Ti3Se4Te2 (P-3m1), on the lattice of Ti3S4Te2 / PBE+D3(BJ) / near-Fermi-level density of states (DOS, window half-width ≈ 0.2 eV): 0.435 states/eV per atom
CoW (Pmma) / RPBE / near-Fermi-level density of states (DOS, window half-width ≈ 0.2 eV): 0.910 states/eV per atom / mean Fermi speed: 3.549 10⁵ m/s
AlSb (I-4m2) / r2SCAN / near-Fermi-level density of states (DOS, window half-width ≈ 0.2 eV): 0.358 states/eV per atom / mean Fermi speed: 12.04 10⁵ m/s / energy relative to zinc blende: 377.6 meV/atom
HfZr<sub>3</sub>CN<sub>3</sub> (Amm2) / rVV10 / near-Fermi-level density of states (DOS, window half-width ≈ 0.2 eV): 0.267 states/eV per atom
Ba2TiRuO6 (P4/mmm) / PBEsol / near-Fermi-level density of states (DOS, window half-width ≈ 0.2 eV): 0.369 states/eV per atom / spin polarization near E<sub>F</sub>: 17.77 % / maximum atom-resolved spin moment: 0.379 μB
B20 NiSi (P213), +2.4% biaxial strain in the (001) plane, other dimensions held / PBEsol / near-Fermi-level density of states (DOS, window half-width ≈ 0.2 eV): 0.350 states/eV per atom / strain energy E<sub>s</sub>: 15.34 meV/atom / direction-averaged in-plane stress σ<sub>ip</sub> (positive for tension): 8.774 GPa
CaSnBi<sub>2</sub> (P4/mmm) / LDA / near-Fermi-level density of states (DOS, window half-width ≈ 0.2 eV): 0.560 states/eV per atom
CoPd<sub>3</sub> (P6<sub>3</sub>/mmc) / SCAN / near-Fermi-level density of states (DOS, window half-width ≈ 0.2 eV): 1.044 states/eV per atom / spin polarization near E<sub>F</sub>: -74.93 % / maximum atom-resolved spin moment: 2.302 μB [experiment: CoPd3 (alloy, Fm-3m): ordered moment = 2 μB (for Co, neutron diffuse scattering)]
hcp La (P63/mmc), +0.8% biaxial strain in the (0001) plane / LDA / near-Fermi-level density of states (DOS, window half-width ≈ 0.2 eV): 1.783 states/eV per atom / mean Fermi speed: 3.828 10⁵ m/s / strain energy E<sub>s</sub>: 0.611 meV/atom / direction-averaged in-plane stress σ<sub>ip</sub> (positive for tension): 0.352 GPa
CaZnGeBi<sub>2</sub> (P-6m2) / r²SCAN+rVV10 / near-Fermi-level density of states (DOS, window half-width ≈ 0.2 eV): 0.388 states/eV per atom
CuGe<sub>4</sub>Se<sub>2</sub>Te<sub>3</sub> (Cm) / PW91 / near-Fermi-level density of states (DOS, window half-width ≈ 0.2 eV): 0.375 states/eV per atom
layered perovskite Sr2RuO4 (I4/mmm), -1.6% biaxial strain in the (001) plane / revPBE / near-Fermi-level density of states (DOS, window half-width ≈ 0.2 eV): 0.453 states/eV per atom / maximum atom-resolved spin moment: 0.000 μB
ZnNSe<sub>3</sub> (C2/m) / LDA / near-Fermi-level density of states (DOS, window half-width ≈ 0.2 eV): 0.234 states/eV per atom
Al<sub>2</sub>Rh (P4/mmm) / PBE / near-Fermi-level density of states (DOS, window half-width ≈ 0.2 eV): 0.423 states/eV per atom / mean Fermi speed: 7.201 10⁵ m/s
NbRuCoAl (P4mm), -2.4% biaxial strain in the (001) plane, other dimensions held / PBE / near-Fermi-level density of states (DOS, window half-width ≈ 0.2 eV): 0.767 states/eV per atom / mean Fermi speed: 2.856 10⁵ m/s
NbTi<sub>3</sub>Si<sub>2</sub>Ge<sub>2</sub> (Pmmm) / r2SCAN / near-Fermi-level density of states (DOS, window half-width ≈ 0.2 eV): 0.543 states/eV per atom